Compound & Space group & System & Method & Remark & Mean electron mass [electron masses] & measured \\
\hline
ScB5N6 & Amm2 & on the lattice of AlB5N6 & PBE+D3(BJ) & - & 0.66 & - \\
ordered In$_{0.75}$Al$_{0.25}$P$_{0.5}$As$_{0.5}$ & Pm & - & PBEsol & - & 0.04 & - \\
Na$_{2}$PdC$_{2}$ & P$\bar{3}$m1 & +2% biaxial strain in the (0001) plane, other dimensions held & GLLB-SC & - & 0.31 & - \\
Ga$_{6}$P$_{5}$As & P$\bar{4}$m2 & +1% uniaxial strain along [100] & revPBE & - & 0.32 & - \\
HgPNI$_{2}$ & Amm2 & at 2 GPa & LDA & doubtful: the k-points may have missed a band edge, or a crossing of bands & 0.66 & - \\
alpha-Ga$_{2}$O$_{3}$ & R$\bar{3}$c & -1% uniaxial strain along [0001] & r²SCAN & - & 0.25 & Ga2O3 (alpha (corundum, rhombohedral), R-3c): electron mass 0.297 m_e (film, in the basal plane, infrared ellipsometry) \\
ordered MoSe$_{0.25}$Te$_{1.75}$ & P3m1 & +0.5% uniaxial strain along [1-100] & PBEsol & - & 0.80 & - \\
ZrTiSn2S8 & - & sheet, +3% biaxial strain in its plane & PBE & - & 1.38 & - \\
CdHfMoO6 & P312 & - & LAK & - & 1.44 & - \\
t-HfO$_{2}$ & - & +4.5% biaxial strain in the (001) plane & PBE & - & 0.75 & - \\
B5Al3N8 & P3m1 & - & r²SCAN & - & 0.56 & - \\
ordered In$_{0.5}$Al$_{1.5}$O$_{3}$ & Pm & - & r²SCAN & - & 0.38 & - \\
ordered Cd$_{0.75}$Zn$_{0.25}$S & P3m1 & +2.4% biaxial strain in the (0001) plane & LDA & - & 0.12 & - \\
CdMnSeTe & Cm & - & LDA & - & 0.14 & - \\
LiBPbO$_{4}$ & I$\bar{4}$ & - & LDA & - & 0.60 & - \\
ordered Mg$_{0.5}$Cd$_{0.5}$Se & P3m1 & - & PBEsol & - & 0.12 & - \\
ordered Hf$_{0.5}$Zr$_{0.5}$NiSn & R3m & -1% uniaxial strain along [0001] & LDA & - & 0.51 & - \\
Sc$_{2}$Ge$_{2}$S$_{5}$ & P$\bar{3}$m1 & - & PBE & - & 0.38 & - \\
ordered In$_{0.5}$Ga$_{0.5}$Se$_{0.5}$S$_{0.5}$ & P3m1 & at 2 GPa & PBE+D3(BJ) & - & 0.12 & - \\
α-PbO & P4/nmm & - & PBE & - & 0.32 & - \\
Mg$_{3}$Hf$_{2}$O$_{7}$ & Cmc2$_{1}$ & +4.5% biaxial strain in the (001) plane, other dimensions held & LAK & - & 0.41 & - \\
ordered AlP$_{0.25}$Sb$_{0.75}$ & Pmm2 & +1% biaxial strain in the (001) plane & PBE+D3 & - & 0.19 & - \\
InGaAlN$_{3}$ & P3m1 & -2.25% biaxial strain in the (0001) plane, other dimensions held & PBE & - & 0.14 & - \\
WMoS2Se2 & Cm & +0.75% biaxial strain in the (100) plane & r2SCAN+D3(BJ) & doubtful & 0.82 & - \\